{"formula": "orthorhombic BaCl2", "sg": "Pnma", "case": "(001) surface, 18.7 Å film", "xc": "PBE0@PBE", "calculated smallest valence-to-conduction band gap at the same k-point [eV]": 7.122}
{"formula": "CuAgBr2", "sg": "R3m", "case": "(11-20) surface, 4.1 Å film", "xc": "PBEsol", "calculated smallest valence-to-conduction band gap at the same k-point [eV]": 1.371}
{"formula": "Ca1 Ge1 Sr1", "sg": "Pnma, orthorhombic", "xc": "HSE06@PBE", "calculated smallest valence-to-conduction band gap at the same k-point [eV]": 0.880}
{"formula": "ordered ZnS0.5Te0.5", "sg": "P3m1, trigonal", "case": "(11-20) facet, 4.0 Å film", "xc": "PBEsol+D3(BJ)", "calculated smallest valence-to-conduction band gap at the same k-point [eV]": 2.935}
{"formula": "Ag1 S2 Sc1", "sg": "R3m, rhombohedral", "xc": "HSE06", "calculated smallest valence-to-conduction band gap at the same k-point [eV]": 3.062}
{"formula": "As1 Bi1 Br1 Na1", "sg": "R3m, rhombohedral", "xc": "r2SCAN", "calculated smallest valence-to-conduction band gap at the same k-point [eV]": 1.278}
{"formula": "Bi1 S3 Sb1", "sg": "Cm, monoclinic", "xc": "HSE06@PBE", "calculated smallest valence-to-conduction band gap at the same k-point [eV]": 1.602}
{"formula": "ferroelectric NaNO2", "case": "(100) facet, 7.1 Å film", "xc": "LAK", "calculated smallest valence-to-conduction band gap at the same k-point [eV]": 3.086, "experiment": "bulk NaNO2 (Imm2): optical gap = 3.14 eV (293.15 K, optical absorption edge)"}
{"formula": "Al1 B2 N3", "sg": "P3m1, trigonal", "case": "(11-20) facet, 8.2 Å film", "xc": "HSE06@PBE", "calculated smallest valence-to-conduction band gap at the same k-point [eV]": 3.785}
{"formula": "Br4 Pb1 Sn1", "sg": "C2/m, monoclinic", "xc": "HSE06@PBE", "calculated smallest valence-to-conduction band gap at the same k-point [eV]": 2.938}
{"formula": "Hf1 S1 Se1", "sg": "P3m1, trigonal", "case": "nanosheet, 2 layers", "xc": "HSE06@PBE", "calculated smallest valence-to-conduction band gap at the same k-point [eV]": 2.547}
{"formula": "orthorhombic GeS", "sg": "Pnma", "case": "sheet, 3 layers", "xc": "LDA", "calculated smallest valence-to-conduction band gap at the same k-point [eV]": 1.166, "experiment": "bulk GeS (Pnma): smallest direct gap = 1.6 eV (single crystal, room-temperature absorption)"}
{"formula": "diamond (C)", "case": "(111) facet, 10.3 Å film, hydrogen-capped", "xc": "HSE06@PBE", "calculated smallest valence-to-conduction band gap at the same k-point [eV]": 3.463, "experiment": "bulk C (diamond, Fd-3m): smallest direct gap = 7.0 eV (approximate, optical spectrum threshold)"}
{"formula": "zinc-blende AlAs", "sg": "F-43m", "case": "(110) surface, 14.1 Å film", "xc": "PBE+D3", "calculated smallest valence-to-conduction band gap at the same k-point [eV]": 1.383, "experiment": "bulk AlAs (F-43m): smallest direct gap = 2.9 eV (300 K)"}
{"formula": "Al1 Li1 O2", "sg": "P41212, tetragonal", "case": "(001) facet, 9.4 Å film", "xc": "HSE06@PBE", "calculated smallest valence-to-conduction band gap at the same k-point [eV]": 5.519}
{"formula": "Bi4 Ge1 S8 Sn1", "sg": "C2/m, monoclinic", "case": "nanosheet, 2 layers", "xc": "r²SCAN+rVV10", "calculated smallest valence-to-conduction band gap at the same k-point [eV]": 0.898}
{"formula": "wurtzite ZnS", "xc": "HSE06@PBE", "calculated smallest valence-to-conduction band gap at the same k-point [eV]": 3.378, "experiment": "band gap = 3.91 eV (2H, 2 K, gap at Gamma)"}
{"formula": "B3N2P", "sg": "Cm", "case": "(010) surface, 6.7 Å film", "xc": "PBE", "remark": "doubtful: the gap is so narrow that the bands may be crossed or inverted", "calculated smallest valence-to-conduction band gap at the same k-point [eV]": 0.340}
{"formula": "ordered Ge0.5Si0.5O2", "sg": "P-421m, tetragonal", "case": "(100) facet, 8.7 Å film", "xc": "HSE06@PBE", "calculated smallest valence-to-conduction band gap at the same k-point [eV]": 4.647}
{"formula": "S1 Se1 W1", "sg": "P-3m1, trigonal", "case": "nanosheet, 3 layers", "xc": "rev-vdW-DF2", "calculated smallest valence-to-conduction band gap at the same k-point [eV]": 1.702, "experiment": "S1 Se1 W1 (alloy, P63/mmc): optical gap = 1.77 eV (1 layer, micro-photoluminescence peak)"}
{"formula": "ordered Sn0.25Si0.25Ge0.5", "sg": "R3m, rhombohedral", "case": "(11-20) facet, 4.2 Å film, hydrogen-capped", "xc": "PBE", "calculated smallest valence-to-conduction band gap at the same k-point [eV]": 1.972}
{"formula": "LaSiGeTaO8", "sg": "I-4m2", "case": "(100) surface, 3.5 Å film", "xc": "HSE06@PBE", "calculated smallest valence-to-conduction band gap at the same k-point [eV]": 3.957}
{"formula": "ordered Ga0.75Al0.25As", "sg": "P3m1, trigonal", "xc": "PBEsol", "calculated smallest valence-to-conduction band gap at the same k-point [eV]": 0.385, "experiment": "Ga0.75Al0.25As (alloy, F-43m): band gap = 1.81 eV (film, 300 K, direct, reflectivity)"}
{"formula": "Cd1 Pb1 Te2", "sg": "R3m, rhombohedral", "case": "nanosheet, 1 layer", "xc": "HSE06@PBE", "remark": "doubtful: the k-mesh, or the interpolation on it, may be too coarse", "calculated smallest valence-to-conduction band gap at the same k-point [eV]": 1.643}
{"formula": "Mg5 O6 Zn1", "sg": "C2/m, monoclinic", "case": "(100) facet, 19.2 Å film", "xc": "LDA", "calculated smallest valence-to-conduction band gap at the same k-point [eV]": 3.141}
{"formula": "N2 Pb1 Si1", "sg": "P3m1, trigonal", "xc": "HSE06@PBE", "calculated smallest valence-to-conduction band gap at the same k-point [eV]": 1.902}
{"formula": "alpha-quartz GeO2", "sg": "P3121", "case": "(0001) surface, 11.5 Å film", "xc": "HSE06@PBE", "calculated smallest valence-to-conduction band gap at the same k-point [eV]": 5.367, "experiment": "bulk GeO2 (hexagonal, quartz type, P3121): band gap = 6.6 eV"}
{"formula": "orthorhombic Ta3N5", "case": "(001) facet, 10.2 Å film", "xc": "HSE06@PBE", "calculated smallest valence-to-conduction band gap at the same k-point [eV]": 2.576}
{"formula": "Ge3 S1 Te2", "sg": "Cm, monoclinic", "case": "(010) facet, 6.1 Å film", "xc": "HSE06@PBE", "calculated smallest valence-to-conduction band gap at the same k-point [eV]": 1.014}
{"formula": "Ag1 Ga1 O2", "sg": "P3m1, trigonal", "case": "(11-20) facet, 6.3 Å film", "xc": "PBE", "calculated smallest valence-to-conduction band gap at the same k-point [eV]": 0.897, "experiment": "bulk Ag1 Ga1 O2 (Pna21): band gap = 2.19 eV (powder)"}
{"formula": "AlN", "sg": "Fm-3m", "case": "(001) surface, 12.2 Å film", "xc": "HSE06", "calculated smallest valence-to-conduction band gap at the same k-point [eV]": 4.324, "experiment": "AlN (F-43m): smallest direct gap = 5.93 eV (film, spectroscopic ellipsometry)"}
{"formula": "ordered AlP0.6As0.4", "sg": "Imm2, orthorhombic", "case": "(100) facet, 7.9 Å film", "xc": "HSEsol", "calculated smallest valence-to-conduction band gap at the same k-point [eV]": 1.986}